[DFT (LDA)] hexagonal LiIO3: atomic volume = 12 Å^3/atom; vs experiment: volume = 13.44 Å³/atom (diffraction)
[r2SCAN+rVV10] alpha-MoO3 (Pnma): lattice parameter a = 13.766 Å, b-axis lattice constant = 3.677 Å, lattice parameter c = 3.907 Å; vs experiment: a = 13.864, b = 3.698, c = 3.958 Å (powder X-ray diffraction, on the paper's own axes)